First-principles data

At the PBEsol level, a neutral F vacancy in BaBe2ZnB2O6F2 [P-3] (42-atom cell) shows a computed widest band gap in the vicinity of the Fermi level of 3.612 eV and a computed E_LUMO − E_HOMO of 0.750 eV.
According to HSE06, the (112̄0) surface plane of NiTe (nickel(II) telluride) [#160] (5.2 Å film) (remark: doubtful: it includes the strain energy of another functional's geometry) has a surface energy σ of 0.41 J m-2.
According to LDA, the (010) surface of VMoAs4 [Cm] (6.5 Å film) has a density of states N(E) averaged over approximately EF ± 0.2 eV of 0.474 states/eV per atom.
At the BEEF-vdW level, the (110) surface of TiVFeCo [F-43m] (6.1 Å film) shows a magnetic moment of 0.07 μB per atom.
At the HSE06 level, Sn₂CdPb₃Se₆ [#1] shows a computed widest band gap in the vicinity of the Fermi level of 0.763 eV and a computed E_LUMO − E_HOMO of 0.763 eV.
According to r2SCAN, PdPt₂Ni₂Ru [#119] (remark: doubtful) has a ΘD (elastic) of 348.2 K.
Experimentally, Bi2Te1.5S1.5 (alloy, R-3m) has a band gap of 0.2 eV (ARPES at 10-80 K). According to r2SCAN50, Bi4S3Te3 [Cm] has a computed E_gap of 2.22 eV.
At the rSCAN level, Ti substituting for Cd in wurtzite CdSe [P63mc] (25% Ti) shows a total spin moment ms of the cell of 1.98 μ_B and a max. atomic spin moment ms of 1.407 μ_B.